DFT results

Compound; Symmetry; Method; Remark; Result; expt.
CeTm2O4; #12; r²SCAN+U; 4f moments left out; net spin moment 0.00 μB/atom; -
Cu3BeTe4; I-42m; r²SCAN+rVV10; -; "shear modulus of elasticity 14 GPa; tensile modulus 38 GPa"; -
cuprous ferrite (CuFeO2); #141; r²SCAN+U; -; compression modulus 173 GPa; CuFeO2 (R-3m): bulk modulus = 148 GPa (powder, high-pressure X-ray diffraction)
LaCo4Ru; #65; DFT (r2SCAN); -; V/N 15.3 Å³ per atom; -
RuV2O7; I-42d; r²SCAN+rVV10; -; "largest atomic magnetic moment 0.44 Bohr magnetons; saturation magnetization 0.00 T; FM stabilisation energy against the most favourable competing order -40 meV per magnetic atom"; -
Mg3NiO4; #221; DFT (r2SCAN); -; V/N 9.2 Å³ per atom; -
CrRh3O6; #146; hybrid DFT (HSE06); -; enthalpy of formation -1.24 eV/atom; -
GaRuO4; P21/c; DFT (r2SCAN); -; theoretical min. direct gap 0.50 eV; -
Sc2Co3Si5; #15; DFT (r2SCAN); -; enthalpy of formation -0.68 eV/atom; -
silicon dioxide (SiO2); #122; diffusion Monte Carlo on cohesion (with LDA's fixed nodes, against r²SCAN); -; DMC correction to the cohesive energy 0.04 eV/atom; -
SrMoSiO6; Pc; DFT (r2SCAN); -; V/N 15.0 Å³ per atom; -
(010)-oriented NaCoMn2S4 surface; #31; DFT (r2SCAN); -; E_vac − E_VBM 4.95 eV; -